Simulation summary

Q: What does DFT (PBE) give for the copper beryllium phosphide CuBeP (P4/nmm, tetragonal)?
A: The ΔHf is -0.05 eV per atom.

Task: estimate the r2SCAN+D3(BJ) result for the gallium sulfide GaS (P6̄m2, hexagonal) (fixed GaSe cell).
Answer: orientationally averaged effective hole mass (harmonic average) 0.600 m_0

Q: What does WC give for L12 Pd₃Ti (fixed TiZn₃ cell) (remark: doubtful)?
A: The density of states N(E) averaged over approximately EF ± 0.2 eV is 0.325 states/eV per atom.

In the lab, Pd3Fe (Pm-3m) shows a formation enthalpy of -63.99 kJ/mol (high-temperature direct synthesis calorimetry).
Q: What does vdW-DF give for Pd₃Fe intermetallic (Pmmn, orthorhombic) (remark: doubtful: it includes the strain energy of another functional's geometry)?
A: The ΔHf is -0.10 eV per atom.